First-principles data

Q: What does MACE-MPA-0 (machine-learned potential) give for tetragonal Ga3O4Cl (space group P4/mmm)?
A: The lowest zone-centre optic mode frequency (negative when imaginary) is -183.2 cm⁻¹.

Task: estimate the DFT (r2SCAN) result for a two-dimensional crystal of PbAsSe.
Answer: ionization energy 5.98 eV

Q: What does DFT (LDA) give for wurtzite GaP (space group P63mc) (+1.5% biaxial strain in the (0001) plane)?
A: The electron band mass is 0.16 m₀.
Experiment gives unstrained GaP (F-43m) an electron mass of 0.35 m_e (298 K).

Task: estimate the r2SCAN+D3(BJ) result for trigonal ordered InSe0.75S0.25 (space group P3m1).
Answer: c13 11.67 GPa, c33 33.67 GPa and c44 8.84 GPa

Task: estimate the rev-vdW-DF2 result for monoclinic Ge4SSeTe2 (space group Pm) (remark: doubtful: the gap is so narrow that the bands may be inverted).
Answer: electron band mass 0.32 m₀

Task: estimate the DFT (PBE) result for Hg6Se5Te (space group P3m1) (on the lattice of Cd6Se5Te).
Answer: bulk modulus 47 GPa

Q: What does DFT (PBEsol) give for Na5Cl4Br (space group R-3m) (+2.4% biaxial strain in the (11-20) plane, other dimensions held)?
A: The energy difference ΔE with respect to the unstrained lattice is 4.453 meV atom⁻¹ and the mean biaxial stress (tension positive) is 1.239 GPa.

Q: What does DFT (PBEsol) give for monoclinic ordered Si0.5Ge0.375Sn0.125 (space group Pm)?
A: The length of lattice vector a is 6.568 Å, the lattice constant b is 3.980 Å, the lattice parameter c is 6.890 Å, the ρ_calc is 4.139 g/cm3, the average nearest-neighbour interatomic distance is 2.398 Å and the β angle of the conventional unit cell is 90.08 deg.

Q: What does PBE+D3(BJ) give for CsCl-type InTe?
A: The mean atomic volume is 27.5 Å³/atom.
When InTe (Fm-3m) is measured, the volume is 29.22 Å³/atom (diffraction).

Q: What does DFT (PBEsol) give for CsI (space group Fm-3m)?
A: The Voigt–Reuss–Hill shear modulus is 4.45 GPa, the aggregate Young's modulus Y (VRH) is 11.63 GPa, the c11 is 25.01 GPa, the c12 is 2.63 GPa and the c44 is 2.13 GPa.
Experiment gives CsI (Pm-3m) a Young's modulus of 18 GPa. Experiment gives CsI (cubic, Pm-3m) a shear modulus of 7.1 GPa (293 K, polycrystal average from single-crystal data).

Task: estimate the DFT (r2SCAN) result for HfNbO4 (space group Pc).
Answer: N(E) within ~0.4 eV of EF 0.394 states/eV per atom

Task: estimate the DFT (r2SCAN) result for tetragonal ordered Sn0.25Si0.25Ge0.5 (space group P-4m2).
Answer: ΔEf 0.07 eV/atom

Task: estimate the DFT (PBE) result for Nb2CN (space group P3m1) (-1% uniaxial strain along [1-100]).
Answer: average transverse strain 0.429 %

Q: What does rev-vdW-DF2 give for monoclinic CrMo3O12 (space group Pm)?
A: The mean atomic volume is 12.5 Å³/atom.

Task: estimate the hybrid DFT (HSE06) result for tetragonal ZrSiO4 (space group I41/a) (lattice parameters set to ZrGeO4 values).
Answer: calculated direct gap Eg,dir 5.847 eV

Task: estimate the r2SCAN+rVV10 result for rhombohedral Mo4Te3 (space group R-3m).
Answer: N(E) within ~0.2 eV of EF 0.721 states/eV per atom